Calculated properties

| compound | space group | system | experimental value | theory | remark | calculated VBM–CBM gap [eV] |
|---|---|---|---|---|---|---|
| ordered ZnS₀.₂Te₀.₈ | R-3m, no. 166 | - | - | DFT-PBEsol | - | 0.00 |
| BeZnHgSe3 | Cm | - | - | DFT-r2SCAN | - | 1.28 |
| Ta₅WCr₄ | P4/mmm, no. 123 | - | - | DFT-PBEsol | - | 0.00 |
| HfTiS₂Se₂ | P-3m1, no. 164 | - | - | rev-vdW-DF2 | - | 0.00 |
| AgScTe₂ | I-42d, no. 122 | - | - | DFT-HSE06 | - | 2.19 |
| In₃Ga₄AlAs₈ | Pm, no. 6 | (010) in-plane biaxial strain of +1% | - | GW (G0W0@r²SCAN) | - | 0.59 |
| Hg5SeTe4 | I-4m2 | on the lattice of Cd5SeTe4 | - | vdW-DF2 | - | 0.00 |
| Zn₂Cd₃S₃Se₂ | Imm2, no. 44 | - | - | DFT-HSE06 | - | 1.97 |
| MgCu₂TiTe₄ | I-4, no. 82 | - | - | DFT-HSE06 | - | 1.43 |
| LuScCu₂O₂Se₂ | P4mm, no. 99 | - | - | RS-DDH | - | 2.06 |
| Ti₃TaC₃ | Cmcm, no. 63 | (010) in-plane biaxial strain of -1.6% | - | DFT-HSE06 | - | 0.00 |
| BaSrPCl | R3m | - | - | r²SCANh | - | 2.14 |
| Li₂Ba₂BiSb | Imma, no. 74 | (001) in-plane biaxial strain of +2%, no out-of-plane cell relaxation | - | DFT-HSE06 | - | 0.81 |
| Nb2WMoO8 | Cmmm | - | - | DFT-HSE06 | - | 0.00 |
| cubic zinc telluride | - | [110]–[001] shear strain: +2.4% | unstrained ZnTe (zincblende, F-43m): band gap 2.3 eV | DFT (LDA) | - | 0.99 |
| LiLuNiPb | F-43m, no. 216 | (001) in-plane biaxial strain of +0.5% | - | PBEsol+DMFT | - | 0.28 |
| ZnV2O6 | C2 | -2% uniaxial strain along [100] | ZnV2O6 (C2): optical gap 2.09 eV (from a Tauc plot for an indirect gap, at an unstated temperature, by diffuse reflectance, on a powder) | DD-r²SCANH | - | 4.66 |
| Mg₃Y₂Co₂ | Cmmm, no. 65 | [100]–[010] shear strain: +2.4% | - | DFT-HSE06 | - | 0.00 |
| CoPd | P4/nmm, no. 129 | - | Pd0.5Co0.5 (alloy): band gap 0 eV (metallic, no gap) | DFT-r2SCAN | - | 0.00 |
| Sr₃PtIn₃Sn₂ | P-62m, no. 189 | [0001] axis strained uniaxially by +1% | - | revTPSS | - | 0.00 |
| CoCl3 | P-31m | - | - | GW (G0W0@HSE06) | doubtful: differences from other cells or methods may come from unequal k-meshes, smearings or other settings | 4.54 |
| CH5NSe2 | Pc | at 4 GPa | - | HSE06+D3 | - | 1.48 |
| Bi₈SeS₅Te₆ | Pm, no. 6 | - | - | rev-vdW-DF2 | - | 0.25 |
| VCr₂AlB₄ | Pmmm, no. 47 | - | - | DFT-PBEsol | - | 0.00 |
| MgZr₂Pt₉ | P4/mmm, no. 123 | fixed MgTi₂Pt₉ cell | - | SOGGA | - | 0.00 |
| C₂N₄O₄Te₃ | C2/c, no. 15 | P = 3 GPa | - | BEEF-vdW | - | 0.40 |
| NbTa2Fe3 | P4/mmm | - | - | DFT-PBEsol | - | 0.00 |
| ordered Na₀.₂₅Li₀.₇₅O | P-1, no. 2 | ordered P-1 structure with 56% unlike-atom pairs | - | DD-r²SCANH | doubtful: the cells may differ in a second way, such as a distortion that only some of them made, so their differences needn't come from the stated change | 6.91 |
| Ti₂NbCu₁₂ | I4/m, no. 87 | - | - | DFT-HSE06 | - | 0.00 |
| cubic double perovskite strontium aluminum niobate | - | - | - | DFT-HSE06 | - | 4.61 |
| SnPt₂SSe₅ | P3m1, no. 156 | (0001) in-plane biaxial strain of +3%, no out-of-plane cell relaxation | - | TM | - | 0.00 |
| Al₅N₂PAs₂ | R3m, no. 160 | ordered R3m structure with 30% unlike-atom pairs | - | SCAN+rVV10 | - | 0.00 |